First-principles data

Compound  Space group  System  Functional  Result  lab value
NaCl-type rubidium bromide  -  -  r2SCANh  calculated energy gap 5.5 eV  band gap 7.2 eV (rock salt, mostly low-temperature values)
Y3Ga5O12  Ia-3d  on the r2SCAN structure  G0W0@r2SCAN  calculated min. direct gap 6.04 eV  optical gap 5.5 eV (295 K, absorption onset)
tetragonal strontium dioxide  I4/mmm, tetragonal  -  r2SCAN+rVV10  mean atomic volume 14 Å³/atom  volume 13.76 Å³/atom (diffraction)
omeiite (OsAs2)  -  -  revPBE+D3  mean atomic volume 17 Å³/atom  volume 16.66 Å³/atom (298 K, diffraction)
rock-salt lithium chloride  -  -  GGA-PBE  mean atomic volume 17 Å³/atom  volume 17.00 Å³/atom (diffraction)
hexagonal Ba1 O11 V6  P63/mmc, hexagonal  -  revPBE  mean atomic volume 11 Å³/atom  -
hexagonal Mn5Si3  P63/mcm  -  r²SCAN  lattice parameter a 6.961 Å; c lattice constant 4.822 Å  a = 6.897, c = 4.808 Å (diffraction)
C15 GdIr2  -  -  vdW-DF-cx  heat of formation -0.8 eV/atom  formation enthalpy -210 kJ/mol (powder, direct synthesis calorimetry)
skutterudite CeFe4P12  -  -  r2SCANh  heat of formation -0.5 eV/atom  -
zircon (ZrSiO4)  -  -  r2SCAN+D3  bulk modulus B0 230 GPa  bulk modulus 227.9 GPa (zircon, single crystal, 298 K, adiabatic, nonmetamict)
monoclinic Na6 O1 S8 Si3  P21/c, monoclinic  -  GGA-PBE  lattice parameter a 6.882 Å; b-axis length 14.483 Å; c lattice constant 17.736 Å; β 111.46 deg  -
1T-TiTe2  P-3m1  -  r2SCANh  calculated energy gap 0.0 eV  band gap 0 eV (metallic, no gap)
triclinic barium zinc diphosphate  P-1, triclinic  -  revPBE  ε∞ 2.80  -
CaGa2O4  Pna21  -  PBE0  calculated min. direct gap 5.58 eV  -
monoclinic Fe1 Ge3 K2 Se8  P21, monoclinic  -  HSE  lattice parameter a 7.542 Å; b-axis length 13.039 Å; c lattice constant 17.831 Å; β 97.71 deg  -
chalcopyrite zinc germanium diphosphide  I-42d, tetragonal  -  HSE06+D3  lattice parameter a 5.406 Å; c lattice constant 10.609 Å  a = 5.465, c = 10.708 Å (chalcopyrite, single crystal)
cubic Pr1 Pt2  Fd-3m, cubic  -  SCAN  heat of formation -1.2 eV/atom  -
orthorhombic germanium(II) sulfide  Pnma, orthorhombic  -  PET-OMATPES (a learned potential that was trained on r2SCAN), at its own relaxed structure and not DFT's  mean atomic volume 22 Å³/atom  volume 20.48 Å³/atom (diffraction)
tetragonal CsPb2Br5  -  -  revPBE+D3  effective isotropic shear modulus μ 9.33 GPa; Young's modulus of a randomly oriented polycrystal 23.1 GPa; isotropic Poisson ratio ν 0.237; elastic stiffness constant C11 32.6 GPa; elastic stiffness constant C12 19.4 GPa; elastic stiffness constant C13 7.6 GPa  -
spinel zinc cobaltite  -  -  B3LYP  heat of formation -1.6 eV/atom  -
rhombohedral CsGeCl3  R3m  on the r2SCAN+rVV10 structure  mBJ  calculated min. direct gap 2.35 eV  -
rhombohedral sodium indate  R-3m, rhombohedral  geometry: r2SCAN  QSGW with the vertex  calculated energy gap 5.1 eV  band gap 3.9 eV (powder)
tetragonal CeC2  I4/mmm  -  PBE+D3  heat of formation -0.1 eV/atom  formation enthalpy -97.1 kJ/mol (tetragonal, 298 K)
rutile zinc(II) fluoride  -  -  BEEF-vdW  calculated min. direct gap 3.79 eV  band gap 7.0 eV
fcc caesium  -  -  PBE0  mean atomic volume 122 Å³/atom  Cs (Im-3m): volume 110.45 Å³/atom (5 K, diffraction)
portlandite hydrated lime  -  -  SCAN  elastic stiffness constant C33 57.3 GPa; elastic stiffness constant C44 28.3 GPa; elastic stiffness constant C66 43.6 GPa  C33 33.6 GPa (portlandite, single crystal, Brillouin spectroscopy), C44 12 GPa (single crystal, Brillouin scattering), C66 35 GPa (single crystal, Brillouin scattering)
alpha-elemental terbium  -  -  HSE  mean atomic volume 34 Å³/atom  volume 32.13 Å³/atom (diffraction)
tetragonal Br5 Rb1 Sn2  I4/mcm, tetragonal  -  r2SCAN0  mean atomic volume 34 Å³/atom  -
monoclinic In2 Li2 Se6 Si1  Cc, monoclinic  -  HSEsol  heat of formation -0.9 eV/atom  -
monoclinic Ga4 S7 Sn1  Pc, monoclinic  -  BEEF-vdW  mean atomic volume 25 Å³/atom  volume 22.91 Å³/atom (293 K, diffraction)
orthorhombic B1 Fe1 O4 Pb1  Pnma, orthorhombic  -  AM05  lattice parameter a 6.877 Å; b-axis length 5.929 Å; c lattice constant 8.570 Å  a = 7.009, b = 5.941, c = 8.334 Å (X-ray diffraction, on the paper's own axes)
orthorhombic Ruddlesden–Popper La-4310  Cmce, orthorhombic  -  RPBE  lattice parameter a 5.465 Å; b-axis length 28.475 Å; c lattice constant 5.599 Å  a = 5.413, b = 27.96, c = 5.462 Å (diffraction, on the paper's own axes)